Computed values

According to EAM (force field), ZrMoPd6 [Pmm2] has an atomic volume of 16.3 Å3/atom.
At the AM05 level, LuLaO3 [P3m1] (+0.8% axial strain in the [0001] direction) shows an atomic volume of 14.2 Å3/atom.
According to r2SCAN, La [Im-3m] has an atomic volume of 38.6 Å3/atom. In experiments on La (Fm-3m), the volume is 37.03 Å³/atom (diffraction).
At the PBE level, β-AlLi (-1% equibiaxial strain in (111)) shows an atomic volume of 15.8 Å3/atom.